CuI (P-3m1) was studied in r²SCAN+D3(BJ), where its average volume per atom equals 26.2 A^3/atom. In the lab, CuI (F-43m) shows a volume of 27.74 Å³/atom (diffraction). As2 Lu1 Ta1 (P6_3/mmc) was studied in LDA (VWN), where its DOS near EF (about ±0.2 eV) equals 0.080 states/eV per atom. Al2 S3 (C2/m) ((001) in-plane biaxial strain of -2%) was studied in r²SCAN+D3(BJ) (remark: without LO-TO splitting), where its top zone-centre optical mode equals 566 cm-1. wurtzite BeSe was studied in GGA-PBEsol, where its calculated VBM–CBM gap equals 3.08 eV. In experiments on BeSe (F-43m), the band gap is 4.2 eV.